First-principles data

Formula	Space group	Theory	Result	expt.
La3Te4	I-43d	SCAN	lattice constant a 9.692 Å	a = 9.628 Å (diffraction)
CuSCN	Pbca	BEEF-vdW	lattice constant a 6.836 Å; lattice constant b 11.094 Å; lattice constant c 7.336 Å	a = 6.662, b = 10.994, c = 7.224 Å (diffraction, on the paper's own axes)
calcite-type GaBO3	R-3c, No. 167	HSE06+D3	lattice constant a 4.557 Å; lattice constant c 14.129 Å	a = 4.571, c = 14.192 Å (single crystal, 293 K, single-crystal X-ray diffraction)
Sc2Co	I4/mcm, No. 140	BLYP	lattice constant a 6.321 Å; lattice constant c 5.744 Å	a = 6.377, c = 5.618 Å (X-ray diffraction)